Calculations on the lutetium aluminum oxide LuAlO3 in Ia-3 with r²SCAN yield a shear modulus of 94 GPa and a Young's modulus of 241 GPa.
With r²SCAN, we obtain for rutile GeO2 a net magnetic moment of 0.00 μB per atom.
Calculations on Rb3Sc8S12 in C2/m with r²SCAN yield a formation energy of -2.09 eV per atom.
Calculations on the titanium molybdenum nitride Ti7MoN8 in R-3m with r²SCAN yield a shear modulus of 188 GPa and a Young's modulus of 468 GPa.
With HSE, we obtain for the hafnium platinum tin germanide Hf2Pt2SnGe in R3m a calculated least direct gap of 1.99 eV and a calculated band gap with spin-orbit coupling of 1.22 eV.
With r²SCAN, we obtain for the Ta-Fe-Os-Al compound Ta2FeOsAl2 in Cmcm a root-mean-square Fermi velocity of 2.24 10⁵ m/s, a plasma frequency along a of 2.38 eV, a plasma frequency along b of 2.39 eV and a plasma frequency along c of 2.45 eV.
Calculations on the barium tantalum oxide BaTa2O6 in P6_3/mcm with r2SCAN, harmonic yield a lowest optical phonon at Γ (negative if imaginary) by r2SCAN of 19 cm⁻¹, a highest phonon at Γ without the LO shift by r2SCAN of 774 cm⁻¹, a lowest phonon among the waves that double the cell (negative if imaginary) by r2SCAN of 22 cm⁻¹, a most imaginary phonon (negative, or 0 if there is none) by r2SCAN of 0 cm⁻¹, a top of the phonon spectrum by r2SCAN of 774 cm⁻¹ and a mean phonon frequency by r2SCAN of 350 cm⁻¹.
With r²SCAN, we obtain for Nd3WO9B in P6_3 a formation energy of -3.27 eV per atom.
Calculations on AlOs2Re3WV3 in I4/mmm with r²SCAN yield a net magnetic moment of 0.00 μB per atom.
Calculations on the potassium molybdenum oxide KMo6O12 in I4/m with HSE (remark: the magnetic order is undecided) yield a largest atomic moment of 0.67 μB, a magnetisation of 0.05 T and a lead of parallel spins over the best other order of 1 meV per magnetic atom.
With r²SCAN, we obtain for the (01-15) surface of Y-W-Ir compound Y2WIr3 in R-3m a work function of 3.73 eV.
With r²SCAN, we obtain for the copper selenide CuSe2 in Pa-3 a calculated band gap of 0.00 eV. As measured, CuSe2 (Pa-3) has a band gap of 0 eV (a metal, no gap).
Calculations on the (103) surface of LiMg6Ni in I4/mmm (no spin) with r²SCAN yield a work function of 3.22 eV.
Calculations on the lanthanum zirconium nitride LaZr2N3 in Immm with GGA-PBEsol yield a bulk modulus of 185 GPa.
With r²SCAN, we obtain for Sr2SnGeO6 in I4/m a calculated least direct gap of 2.01 eV and a calculated band gap with spin-orbit coupling of 2.01 eV.
Calculations on the lithium tantalum oxide LiTaO2 in R3m with GGA-PBEsol yield a density of 9.59 g/cm³ and an energy above competing phases of 23 meV/atom.
With r2SCANh, we obtain for the magnesium beryllium tin phosphide Mg15BeSn16P32 in P-4 a net magnetic moment of 0.00 μB per atom.
With r2SCAN+U+rVV10, we obtain for the (010) surface of CuTcO4 in Pbcn an ionization potential of 6.00 eV.
Calculations on Fe2Ge in P-3m1 with r²SCAN yield a largest atomic moment of 2.62 μB, a magnetisation of 1.42 T, a size of the spin polarisation at Fermi level of 12 % and a lead of parallel spins over the best other order of 5 meV per magnetic atom.
Calculations on the strontium iridium thallium hydride SrIrTlH6 in F-43m with r²SCAN (remark: with spin-orbit coupling) yield an energy above competing phases of 32 meV/atom.
Calculations on the (001) surface of GaCsSi3P4 in P2_1/m with r2SCAN+rVV10 yield a semilocal ionisation energy of 1.56 eV and a semilocal electron affinity of -0.04 eV.
Calculations on an O-site vacancy (V_O) in sodium cadmium tin oxide Na2Cd3SnO6 in C2/m with the study of a defect in HSE06 (with r2SCAN's lattice and size correction) yield a defect's donor level by HSE06, below the conduction-band bottom of 0.14 eV.
Calculations on the bismuth vanadium oxide BiV3O9 in C222_1 with HSE yield a calculated band gap of 3.95 eV.
Calculations on the zirconium carbide Zr32C31 in Pm-3m with r²SCAN yield a volume of 13.3 Å³ per atom.
With r²SCAN, we obtain for the (001) surface of Mg4Si7O18 in Cccm a surface energy of 1.33 J/m².
With r2SCAN+rVV10, we obtain for the (100) surface of lanthanum lead carbide La3PbC in Pm-3m a surface energy of 0.89 J/m².
Calculations on the Ni-Cu-Zn compound Ni2CuZn in Pmma with r²SCAN yield a formation energy of -0.10 eV per atom.
With r2SCAN+rVV10, we obtain for K9Sb3H5F in P4mm a volume of 25.9 Å³ per atom.
With r2SCAN+rVV10, we obtain for Al2GeTe2 in P-3m1 a density of 4.31 g/cm³, an energy above competing phases of 2 meV/atom and a cohesive energy of 3.68 eV/atom.
Calculations on Pd4Pt4Bi in I4/mmm with r²SCAN yield a bulk modulus of 196 GPa.
Calculations on CrNa3Ge12Te16 in R3m with r²SCAN yield a shear modulus of 15 GPa and a Young's modulus of 38 GPa.
Calculations on Zr2CuBi3 in P-4m2 with r2SCAN+rVV10 (remark: the magnetic order is undecided) yield a largest atomic moment of 0.06 μB, a magnetisation of 0.02 T, a size of the spin polarisation at Fermi level of 17 % and a lead of parallel spins over the best other order of 1 meV per magnetic atom.